DFT results

With r2SCAN+D3(BJ), we obtain for Sb4Te3 in R-3m, No. 166 (-0.75% (0001) biaxial strain) an average volume per atom of 31.9 A^3/atom. As measured, unstrained Sb4Te3 (R-3m) has a volume of 31.50 Å³/atom (293 K, diffraction).
With DFT-PBEsol, we obtain for 18R-ZnS an average volume per atom of 19.2 A^3/atom. In experiments on ZnS (8-layer polytype, P63mc), the volume is 19.71 Å³/atom (diffraction).
With DFT (r2SCAN), we obtain for K4NiPdTe4 in C2/m, No. 12 an average volume per atom of 32.1 A^3/atom.
Calculations on NbCu in P4/mmm, No. 123 with DFT-PBEsol yield an average volume per atom of 14.5 A^3/atom.
With rev-vdW-DF2, we obtain for V2Sn2S5Se3 in Pm, No. 6 an average volume per atom of 21.4 A^3/atom.
With DFT (r2SCAN), we obtain for MgIr2Ga2 in P4/mbm, No. 127 (at a pressure of 1.5 GPa) an average volume per atom of 15.0 A^3/atom.
Calculations on InAs in P63/mmc, No. 194 with DFT (LDA) yield an average volume per atom of 22.2 A^3/atom. Experiment gives InAs (F-43m) a volume of 27.79 Å³/atom (diffraction).
With BEEF-vdW, we obtain for W2Mn4GeSi in P4/mmm, No. 123 an average volume per atom of 12.6 A^3/atom.
With DFT-PBEsol, we obtain for CaF2 in P63/mmc (at 4 GPa) an average volume per atom of 11.4 A^3/atom. Measurements on CaF2 (Fm-3m) at ambient pressure find a volume of 13.50 Å³/atom (100 K, diffraction).
With MACE-MPA-0 (machine-learned potential), we obtain for Rh3NiGa2 in P-3m1 (-2% uniaxial strain along [1-100]) an average volume per atom of 13.5 A^3/atom.
With DFT-PBEsol, we obtain for AgFeSnSe4 in Imma (+1% biaxial strain in the (001) plane) an average volume per atom of 22.1 A^3/atom.
Calculations on CdSn4Se5 in I4/mmm, No. 139 with PET-MAD-S 1.6 (machine-learned potential) yield an average volume per atom of 26.8 A^3/atom.
Calculations on Ga3PAs2 in C2/c, No. 15 with DFT-PBEsol yield an average volume per atom of 17.9 A^3/atom.
With PET-OMat-S (machine-learned potential), we obtain for MnPtCu2 in P4/mmm, No. 123 an average volume per atom of 13.5 A^3/atom.
Calculations on δ-WN (+1.5% strain applied along the [0001] axis) with r2SCAN-L yield an average volume per atom of 10.4 A^3/atom. As measured, unstrained WN (P-6m2) has a volume of 10.23 Å³/atom (diffraction).
Calculations on anti-K2NiF4-type K4OBr2 with DFT-PBEsol yield an average volume per atom of 30.8 A^3/atom. Experiment gives it a volume of 31.25 Å³/atom (diffraction).
With SevenNet-0 (machine-learned potential), we obtain for BaAg2As2 in I4/mmm, No. 139 an average volume per atom of 24.0 A^3/atom. In the lab, it shows a volume of 23.02 Å³/atom (295 K, diffraction).
With rVV10, we obtain for Hf2VS2Se4 in P-3m1, No. 164 (+1.6% strain applied along the [0001] axis) an average volume per atom of 23.5 A^3/atom.
Calculations on CeFe2Zn3 in P6/mmm with PET-OMat-S (machine-learned potential) yield an average volume per atom of 16.1 A^3/atom.
With MACE-MPA-0 (machine-learned potential), we obtain for NaRuO3 in R-3c, No. 167 (remark: not the ground state) an average volume per atom of 11.2 A^3/atom.
With DFT (LDA), we obtain for NbZn2Co in P4/mmm, No. 123 an average volume per atom of 13.2 A^3/atom.
Calculations on ZnPb2SnS4 in C2/m with PET-OMat-S (machine-learned potential) (remark: doubtful: it relaxed to a cell whose proportions differ from the given one's by over 8%) yield an average volume per atom of 25.6 A^3/atom.
Calculations on AgCNSe in Pnnm, No. 58 (-2.4% (010) biaxial strain) with DFT (r2SCAN) yield an average volume per atom of 21.6 A^3/atom.
With DFT-PBEsol, we obtain for HgInGa4Se8 in P-42m, No. 111 (+0.5% (001) biaxial strain) an average volume per atom of 25.8 A^3/atom.